Simulation summary

| crystal | space group | system | method | remark | magnetic moment per atom [μB/atom] | experimental value |
|---|---|---|---|---|---|---|
| Ni5MnPd2Pt4Fe4 | P2/m | - | HSE | - | 1.59 | - |
| NiCo (001) surface | C2/m | film thickness 3.8 Å | PBEsol+SOC | - | 1.26 | - |
| Sn4FeMn (100) surface | I422 | film thickness 9.7 Å | HSE | - | 1.05 | - |
| AgGdSi (10-10) surface | P-62m | film thickness 18.1 Å | r²SCAN | - | 2.35 | - |
| V2TiO5 | Cmcm | (001) surface, 4.9 Å film | HISS | - | 0.50 | - |
| Mn2PuSi2 | I4/mmm | - | r²SCAN | - | 1.76 | - |
| CuRbF3 | - | (100)-cut slab, approximately 12 Å thick, with H on the outermost F sites | r²SCAN | - | 0.11 | - |
| Co2ZnAl3 | P4/mmm | (101) surface, 5.5 Å film | DFT-LDA | - | 0.00 | - |
| Nb2Cu3O8 (010) surface | P-1 | film thickness 14.4 Å | vdW-DF2 | not the ground state | 0.14 | - |
| PdFeZr2 (110) surface | P4/mmm | film thickness 9.0 Å | GGA-PBEsol | - | 0.06 | - |
| Co4Rh (10-11) surface | R-3m | film thickness 8.8 Å | r²SCAN | - | 1.71 | - |
| Zr3Fe2Ir | P4/mmm | (110) surface, 9.0 Å film | r²SCAN | - | 0.36 | - |
| Fe4Pt5 | I4/mmm | (110) surface, 17.0 Å film | r²SCAN | - | 1.68 | - |
| IrMnMoSi (110) surface | F-43m | film thickness 6.3 Å | r²SCAN | doubtful | 0.58 | - |
| BaAgVTe3 | P21/m | (001) surface, 9.5 Å film | MS1 | - | 0.33 | - |
| Ga5CuCo4 (110) surface | P4/mmm | film thickness 4.0 Å | GGA-PBEsol | - | 0.33 | - |
| CoFe4 (010) surface | Fmmm | film thickness 7.9 Å | HSEsol | - | 2.70 | - |
| Al6RhNi2Co2Ru | Pmm2 | - | GGA-PBEsol | - | 0.06 | - |
| Fe10SnPb | C2/m | - | GGA-PBEsol | - | 1.80 | - |
| GaCoRhHf (110) surface | F-43m | film thickness 8.6 Å | r²SCAN | - | 0.25 | - |
| YTiO3 | R3c | - | PBEsol+SOC | - | 0.20 | YTiO3 (orthorhombic GdFeO3-type perovskite, Pnma): saturation moment per atom 0.16 μB (single crystal, magnetometry) |
| CuTbSb2 (100) surface | P4/nmm | film thickness 4.3 Å | PBEsol+SOC | - | 1.41 | - |
| FeMn (10-10) surface | P-3m1 | film thickness 4.2 Å | r²SCAN | - | 2.72 | - |
| MnS6F2 | C2/m | freestanding sheet, 1L | r²SCAN+rVV10 | not the ground state | 0.56 | - |